[hybrid DFT (HSE06)] SnSCNF (Pnma), neutral S vacancy defect, 40-atom supercell: calculated widest gap in the density of states around EF = 3.718 eV, calculated HOMO-LUMO energy gap ΔEHL = 3.718 eV
[GW (G0W0 from PBE)] K2TeBr6 (P2_1/c), substitutional Cl impurity at the Br site (site 1 of 3), doped with 8.33% chlorine: calculated widest gap in the density of states around EF = 3.981 eV, calculated HOMO-LUMO energy gap ΔEHL = 3.981 eV; vs experiment: undoped K2TeBr6 (P21/c): optical gap 2.17 eV (optical)
[hybrid DFT (HSE06)] wolframite-type ScNbO4 (P2/c), substitutional Zn impurity at the Nb site, 1 in every 4 substituted: calculated widest gap in the density of states around EF = 2.530 eV, calculated HOMO-LUMO energy gap ΔEHL = 0.870 eV, total spin moment per cell = 3 Bohr magnetons, largest on-site spin moment = 0.749 Bohr magnetons; vs experiment: undoped ScNbO4 (monoclinic wolframite-type, P2/c): band gap 4.8 eV (powder, UV-vis diffuse reflectance)
[hybrid DFT (HSE06)] RbAu2PSe4 (I222), substitutional Sn impurity at the P site, 1 in every 4 substituted: calculated widest gap in the density of states around EF = 1.848 eV, calculated HOMO-LUMO energy gap ΔEHL = 0.000 eV
[hybrid DFT (HSE06)] tin platinum oxide SnPtO4 (P2/m), neutral Sn-on-Pt antisite, 24-atom supercell: calculated widest gap in the density of states around EF = 2.314 eV, calculated HOMO-LUMO energy gap ΔEHL = 2.314 eV
[hybrid DFT (HSE06)] CuSiO3 (Pmma), substitutional Te impurity at the Cu site, 1 in every 8 substituted (remark: not the ground state; doubtful): calculated widest gap in the density of states around EF = 0.878 eV; vs experiment: undoped CuSiO3 (dehydrated dioptase, R-3): band gap 3.52 eV (powder, 300 K, UV-VIS reflectance)
[hybrid DFT (HSE06)] post-perovskite MgGeO3 (Cmcm), substitutional Nb impurity at the Ge site, 1 in every 6 substituted: calculated widest gap in the density of states around EF = 2.577 eV, calculated HOMO-LUMO energy gap ΔEHL = 1.718 eV, total spin moment per cell = 1 Bohr magnetons, largest on-site spin moment = 0.511 Bohr magnetons; vs experiment: undoped MgGeO3 (Pbca): optical gap 5.68 eV (polycrystal, 295 K, diffuse reflectance)
[PBE0] delafossite CuGaO2 (R-3m), Al substituting for Ga, 14.3% Al: calculated widest gap in the density of states around EF = 3.335 eV, calculated HOMO-LUMO energy gap ΔEHL = 3.335 eV; vs experiment: undoped CuGaO2 (R-3m): band gap 2.55 eV (powder, optical absorption)
[DFT (r2SCAN)] ordered In0.5Al0.5P0.5Sb0.5 (P3m1): calculated widest gap in the density of states around EF = 0.428 eV, calculated HOMO-LUMO energy gap ΔEHL = 0.428 eV
[hybrid DFT (HSE06)] potassium gold chloride KAuCl4 (P2_1/c), substitutional Co impurity at the Au site (site 1 of 2), 1 in every 4 substituted (remark: doubtful): calculated widest gap in the density of states around EF = 2.350 eV
[DSH] strontium lead titanium oxide SrPb3Ti4O12 (Amm2): calculated widest gap in the density of states around EF = 3.978 eV, calculated HOMO-LUMO energy gap ΔEHL = 3.978 eV
[DFT (r2SCAN)] strontium lutetium oxide Sr3Lu4O9 (R3), substitutional Ti impurity at the Lu site (site 3 of 4), 1 in every 8 substituted: calculated widest gap in the density of states around EF = 3.020 eV, calculated HOMO-LUMO energy gap ΔEHL = 0.881 eV
[DFT (r2SCAN)] UCoO4 (Imma), Fe substituting for Co, 1 in 4 (remark: doubtful: the moment doesn't fit the electron count, so bands are partly filled on this k-mesh): calculated widest gap in the density of states around EF = 0.542 eV, calculated HOMO-LUMO energy gap ΔEHL = 0.000 eV
[hybrid DFT (HSE06)] magnesium indium tin oxide Mg3In2SnO8 (Cm): calculated widest gap in the density of states around EF = 3.080 eV, calculated HOMO-LUMO energy gap ΔEHL = 3.080 eV
[vdW-DF-cx] lanthanum yttrium aluminum oxide LaYAl2O6 (Imm2), neutral Y vacancy defect, 40-atom supercell: calculated widest gap in the density of states around EF = 4.131 eV, calculated HOMO-LUMO energy gap ΔEHL = 0.000 eV
[mBEEF] MoNCl3 (P-1), neutral Mo vacancy defect (site 2 of 2), 40-atom supercell: calculated widest gap in the density of states around EF = 0.932 eV, calculated HOMO-LUMO energy gap ΔEHL = 0.932 eV
[hybrid DFT (HSE06)] ordered KTa0.5Nb0.5O3 (Imm2), substitutional Na impurity at the K site, 1 in every 8 substituted: calculated widest gap in the density of states around EF = 3.562 eV, calculated HOMO-LUMO energy gap ΔEHL = 3.562 eV; vs experiment: undoped KTa0.5Nb0.5O3 (alloy): band gap 3.6 eV
[DFT-PBEsol] Sc3In3AlN7 (R3m), Y substituting for Sc (site 1 of 3), 1 in 9: calculated widest gap in the density of states around EF = 1.087 eV, calculated HOMO-LUMO energy gap ΔEHL = 1.087 eV
[DD-r2SCANH] Ga2SiSe (I-42d): calculated widest gap in the density of states around EF = 1.826 eV, calculated HOMO-LUMO energy gap ΔEHL = 1.826 eV
[hybrid DFT (HSE06)] barium titanium aluminum oxide BaTi2AlO6 (Cm): calculated widest gap in the density of states around EF = 1.899 eV, calculated HOMO-LUMO energy gap ΔEHL = 1.718 eV, largest on-site spin moment = 0.750 Bohr magnetons
[HISS+SOC] ZnAl2O4 spinel, substitutional Se impurity at the Zn site, doped with 12.5% selenium: calculated widest gap in the density of states around EF = 4.601 eV, calculated HOMO-LUMO energy gap ΔEHL = 4.601 eV
[DFT (r2SCAN)] ordered MgSn0.5Si0.5N2 (I-42m), substitutional Ge impurity at the Si site, 1 in every 5 substituted: calculated widest gap in the density of states around EF = 1.783 eV, calculated HOMO-LUMO energy gap ΔEHL = 1.783 eV
[DFT-PBEsol] Cd2ZnSSe2 (Pm), neutral Zn interstitial, 48-atom cell: calculated widest gap in the density of states around EF = 0.333 eV, calculated HOMO-LUMO energy gap ΔEHL = 0.333 eV
[OFR2] chalcopyrite ZnSnAs2 (I-42d), substitutional Sc impurity at the Sn site, 1 in every 10 substituted: calculated widest gap in the density of states around EF = 0.400 eV, calculated HOMO-LUMO energy gap ΔEHL = 0.000 eV; vs experiment: undoped ZnSnAs2 (I-42d): band gap 0.7 eV